Calculated properties

We ran SevenNet-0 (machine-learned potential) on hexagonal LaZn5 (space group P6/mmm, hexagonal) and found that its average volume per atom is 18.6 Å^3/atom. Measurements on it find a volume of 18.36 Å³/atom (296 K, diffraction).
When awaruite (FeNi3) is calculated with GGA-PBEsol, the DOS within ~0.2 eV of E_F is 0.748 states/eV per atom, the mean carrier speed at the Fermi energy is 3.184 10⁵ m/s, the spin polarisation near the Fermi level is -59.90 %, the isotropic shear modulus μ (Hill approximation) is 108.1 GPa, the VRH Young's modulus is 279.3 GPa and the c11 is 312.6 GPa. Experiment gives it a C11 of 246 GPa (298 K).